With optPBE-vdW, we obtain for Li$_{2}$ScBO$_{4}$ (space group I$\bar{4}$) a volume of 9.9 A^3/atom.
Calculations on ordered CaS$_{0.2}$Se$_{0.8}$ (space group Immm) with r²SCAN yield a hole effective mass (harmonic mean over directions) of 0.452 m_0, a Voigt–Reuss–Hill shear modulus of 37.23 GPa, a VRH-averaged elastic modulus E of 90.68 GPa, a Poisson's ratio from the Hill-averaged bulk and shear moduli of 0.218 and a longitudinal sound velocity v$_{l}$ (polycrystalline) of 5.390 km s⁻¹.
With r²SCAN, we obtain for ZnGaAsS (space group R3m) (remark: without LO-TO splitting) a highest phonon wavenumber at q = 0 (without LO–TO splitting) of 309 1/cm.
With LDA, we obtain for hexagonal LiO ((11$\bar{2}$0) plane strained biaxially by +2%, remaining dimensions unchanged) a theoretical E$_{g}$ (direct) of 2.020 eV. Experiment gives unstrained LiO (P63/mmc) an optical gap of 3.0 eV (powder, 295 K, UV/Vis diffuse reflectance).
Calculations on ordered In$_{0.2}$Al$_{0.8}$N (space group R3m) with r²SCAN yield a hole effective mass (harmonic mean over directions) of 0.752 m_0.
Calculations on WC-type MoN (space group P-6m2) (+1.2% shear strain between [11-20] and [0001]) with PBEsol (remark: without LO-TO splitting) yield a highest phonon wavenumber at q = 0 (without LO–TO splitting) of 526 1/cm.
With PBEsol, we obtain for NiAu$_{2}$Cu (space group Pmmm) (remark: doubtful: it relaxed to a cell whose proportions differ from the given one's by over 8%) an incompressibility of 184 GPa.
Calculations on RbNa2H2F (space group I4/mmm) with TM yield a theoretical energy gap of 3.81 eV.
With PBEsol, we obtain for Al$_{4}$NP$_{2}$As (space group P$\bar{4}$m2) (constrained to the Ga$_{4}$NP$_{2}$As lattice) (remark: doubtful) a relative permittivity ε$_{r}$ (electronic contribution, averaged over directions) of 9.543 and a mean long-wavelength refractive index of 3.089.
Calculations on 4H-SiC (+4.5% [0001]/[1$\bar{1}$00] shear strain) with HSE06+BSE yield an index of refraction n at a wavelength of 589 nm accounting for electron-hole attraction of 2.664. Measurements on unstrained SiC (4H, P63mc) find a refractive index of 2.7.
Calculations on K$_{2}$SbO$_{3}$F (space group I4mm) with r²SCAN yield a volume of 15.0 A^3/atom.
Calculations on CeMg2Si2-type BaPd$_{2}$As$_{2}$ with r²SCAN (remark: without LO-TO splitting) yield a highest phonon wavenumber at q = 0 (without LO–TO splitting) of 217 1/cm.
Calculations on AgSbF$_{6}$ (space group R$\bar{3}$) with HISS (remark: doubtful) yield a hole effective mass (harmonic mean over directions) of 3.369 m_0.
Calculations on HfNbV4 (space group F-43m) with MACE-MPA-0 (machine-learned potential) yield a longitudinal sound velocity v$_{l}$ (polycrystalline) of 5.243 km s⁻¹, a polycrystalline transverse sound velocity of 2.523 km s⁻¹ and a Debye temperature from elastic constants of 338.3 K.
With PBEsol, we obtain for CuAuZnSiSe4 (space group I-4) (remark: without LO-TO splitting) a highest phonon wavenumber at q = 0 (without LO–TO splitting) of 368 1/cm.
With PBEsol, we obtain for GaAl$_{3}$P$_{3}$Sb (space group Cm) (pressure: 2 GPa) (remark: without LO-TO splitting) a highest phonon wavenumber at q = 0 (without LO–TO splitting) of 435 1/cm.
With PBEsol, we obtain for alpha-WSnO$_{4}$ ((100) biaxial strain, ε = +0.75%) a volume of 13.8 A^3/atom. Measurements on unstrained WSnO4 (Pnna) find a volume of 13.65 Å³/atom (diffraction).
With HSE06, we obtain for Be$_{2}$Zn$_{3}$CdSe$_{3}$STe$_{2}$ (space group P1) a hole effective mass (harmonic mean over directions) of 0.493 m_0, a Voigt–Reuss–Hill shear modulus of 30.35 GPa, a VRH-averaged elastic modulus E of 77.87 GPa, a highest zone-center phonon frequency of the computed cell of 497.0 1/cm, a Be$_{2}$Zn$_{3}$CdSe$_{4}$Te$_{2}$–Be$_{2}$Zn$_{3}$CdS$_{4}$Te$_{2}$ mixing energy (P1 endmembers as reference) of 2.775 meV/atom and a Poisson's ratio from the Hill-averaged bulk and shear moduli of 0.283.
With TPSS, we obtain for CGe2Pb5 (space group I-42m) a density of electronic states g(E) within roughly 0.4 eV on either side of the Fermi level of 0.274 states/eV per atom.
Calculations on AgSeO3 (space group P2_1/m, monoclinic) (+4.5% biaxial strain parallel to (001)) with LDA yield a theoretical energy gap of 0.66 eV.
Calculations on BaZnOS (space group P3m1) with r²SCAN yield a mass per unit volume of 4.858 g/cm3, an average nearest-neighbour interatomic distance of 2.188 Å, an a-axis length of 4.024 Å, a c-axis length of 6.112 Å and an average distance from the S site to its 3 nearest neighbors of 2.461 Å.
With HSE06, we obtain for MoTlOCl$_{4}$ (space group C2) a theoretical energy gap of 1.75 eV.
With AM05, we obtain for Ca$_{2}$SiGeO$_{6}$ (space group Fm$\bar{3}$m) a hole effective mass (harmonic mean over directions) of 0.888 m_0, a Voigt–Reuss–Hill shear modulus of 140.7 GPa, a VRH-averaged elastic modulus E of 345.5 GPa, a highest zone-center phonon frequency of the computed cell of 905.5 1/cm, a Poisson's ratio from the Hill-averaged bulk and shear moduli of 0.228 and a longitudinal sound velocity v$_{l}$ (polycrystalline) of 9.254 km s⁻¹.
Calculations on HfTiCN (space group P$\bar{6}$m2) with LDA yield a density of electronic states g(E) within roughly 0.2 eV on either side of the Fermi level of 0.328 states/eV per atom.